Simulation summary

- cadmium cobalt oxide CdCoO2 in Pmc2_1: PET-OMat-S (machine-learned potential) cell volume per atom 14.5 A^3/atom
- wurtzite GaAs in P6_3mc: GFN1-xTB (tight binding) cell volume per atom 24.1 A^3/atom [experimental value: GaAs (F-43m): volume 22.59 Å³/atom (diffraction)]